First-principles data

1. Ag₂InN₂I (I4̄m2, tetragonal): PET-OMAD-S (machine-learned potential) bulk modulus 101 GPa
2. ordered GaSe₀.₅S₀.₅ (P3m1, trigonal), arsenic substitutional on selenium (site 2 of 2), 1/8 substitution: PBE+D3(BJ) lattice constant a 3.721 Å, lattice constant c 15.21 Å, mean distance from the doped site to its 3 nearest neighbours 2.403 Å, change in volume per atom -1.188 %
3. InSbTe₃ (R3m, rhombohedral): SevenNet-l3i5 (machine-learned potential) (remark: doubtful: it includes the strain energy of another functional's geometry) formation energy -0.19 eV per atom
4. gamma-GaSe, neutral hydrogen at an interstitial site, 28-atom simulation cell: PBE+D3(BJ) largest shift of a host atom 0.540 Å
5. AgInCl₄ (C2/m, monoclinic), 2D sheet, layer count 2: revTPSS ionization energy 6.59 eV
6. ordered In₀.₆Al₀.₄As₀.₈P₀.₂ (P1, triclinic): GGA-PBEsol volume 25.3 Å³ per atom
7. Al₆VGaO₁₂ (R3, rhombohedral): AM05 (remark: doubtful: it includes the strain energy of another functional's geometry) formation energy -2.71 eV per atom
8. Li3Al2GaO6 (C2/m), (010) surface, 4.3 Å film: GGA-PBEsol surface energy 2.24 J/m²
9. TiWN₂ (Cm, monoclinic), neutral tungsten-on-titanium antisite defect (site 2 of 2), 24 atoms per supercell, pure elements as reference: vdW-DF-C09 (remark: doubtful: it includes the strain energy of another functional's geometry) formation energy 2.55 eV
10. beta-Sn₃N₄ (P6₃/m, hexagonal): r²SCAN volume 16.6 Å³ per atom
11. Ag2S (Cmcm), (010) surface, 14.8 Å film: GGA-PBE mean distance to the nearest neighbour 2.425 Å, distance between the film's outermost nuclei 13.91 Å, shortest distance between two atoms 2.393 Å
12. Mg₃Ru₂ (P4₁32, cubic), (0 0 1) surface, 3.5 Å slab: GGA-PBE mean distance to the nearest neighbour 2.628 Å, distance between the film's outermost nuclei 2.831 Å, shortest distance between two atoms 2.354 Å
13. α-PbO2-type GeO₂, (0 0 1) surface, 9.6 Å slab: SCAN ionization energy 7.99 eV
14. NaAg₃Li₄S₄ (P4̄3m, cubic), lead substitutional on lithium (site 1 of 2), Pb doping level: 12.5%: HSE (remark: doubtful) net spin moment of the cell 0.499 μB, largest spin moment on one atom 0.161 μB
15. Sb₆Se₂Te₇ (C2/m, monoclinic): DFT-LDA (remark: doubtful: the k-points may have missed a band edge, or a crossing of bands) calculated gap between filled and empty levels 0.118 eV
16. ordered Sc₂Mg₀.₅Zn₀.₅O₄ (F4̄3m, cubic): GGA-PBEsol mean electronic relative permittivity 4.281, long-wavelength refractive index (mean over directions) 2.069, birefringence (extraordinary less ordinary index) 0.000
17. Hf₃P₂ (Pnma, orthorhombic): GGA-PBEsol volume 17.5 Å³ per atom; vs lab value: volume = 17.84 Å³/atom (293 K, diffraction)
18. rock-salt SrTe (Fm3̄m, cubic): GGA-PBE lattice constant a 6.718 Å; vs lab value: a = 6.66 Å (NaCl type, 298 K)
19. ordered Ta₀.₅Nb₀.₅C (P4/mmm, tetragonal): PET-OMat-S (machine-learned potential) formation energy -0.58 eV per atom
20. α-LiGaO₂ (R3̄m, rhombohedral), (112̄0) surface, 5.8 Å slab: HSE06@PBE ionization energy 7.31 eV
21. alpha-PbF₂: GGA-PBEsol lattice constant a 6.395 Å, lattice constant b 3.857 Å, lattice constant c 7.653 Å, density 8.628 g/cm³, mean distance to the nearest neighbour 2.415 Å, shortest distance between two atoms 2.402 Å; vs lab value: a = 6.427, b = 3.891, c = 7.636 Å (diffraction, on the paper's own axes), density = 8.24 g/cm³ (α, orthorhombic)
22. YNbO₄ (P2₁, monoclinic): GGA-PBEsol lowest optical phonon at the zone centre (negative if imaginary) 112.7 cm⁻¹
23. B₆P₄SbAs (C222, orthorhombic): GFN1-xTB (tight binding) longitudinal speed of sound in a polycrystal 8.708 km/s, transverse speed of sound in a polycrystal 5.414 km/s, elastic Debye temperature 758.7 K
24. ordered Sc₀.₃₇₅Ga₀.₂₅Al₀.₃₇₅N (Pm, monoclinic): GGA-PBEsol volume 11.9 Å³ per atom
25. Mn2Co21B6 (Fm-3m): GGA-PBEsol lattice constant a 10.28 Å
26. Pb₃S₂Se (P3̄m1, trigonal): PET-MAD-S 1.6 (machine-learned potential) lowest optical phonon at the zone centre (negative if imaginary) 40.14 cm⁻¹
27. ordered GeSe₀.₅Te₀.₅ (Cm, monoclinic), (0 1 0) surface, 4.0 Å slab: GLLB-SC calculated smallest direct gap 1.960 eV
28. WO3 (Pm-3m), neutral O vacancy, 32-atom cell, W-rich: GGA-PBEsol (remark: doubtful) formation energy 0.55 eV
29. CoCuAl₂ (P4/mmm, tetragonal), (1 1 0) surface, 8.2 Å slab: GGA-PBEsol (remark: doubtful: it includes the strain energy of another functional's geometry) surface energy 1.81 J/m²
30. AlSb, neutral aluminum-on-antimony antisite defect, 32-atom simulation cell: PBE+D4 (remark: doubtful) net spin moment of the cell 0.000 μB
31. Au, nickel at a substitutional site, 1/27 substitution: DFT-LDA (remark: doubtful: it includes the strain energy of another functional's geometry) substitution energy 0.53 eV
32. CoFe (Cmmm), (100) surface, 4.2 Å film: GGA-PBEsol mean distance to the nearest neighbour 2.373 Å, distance between the film's outermost nuclei 2.704 Å, shortest distance between two atoms 2.360 Å